PBE0@PBE run on ordered Si0.625Ge0.375 in P-43m, (111) biaxial strain, ε = +1.2% finished: calculated smallest direct gap = 1.587 eV
DFT-LDA run on In3BN4 in P3m1 finished: enthalpy of formation = -0.06 eV/atom
RPBE run on Sn in P4_32_12 finished: mean atomic volume = 32.8 Å^3/atom [experiment: Sn (I41/amd): volume 27.06 Å³/atom (298 K, diffraction)]
PET-MAD-S 1.6 (machine-learned potential) run on SrI2 in Pnma, under uniaxial strain of +0.75% in the [100] direction finished: E(ε) − E(0) = 0.170 meV/atom, uniaxial normal stress (compression negative) = 0.164 GPa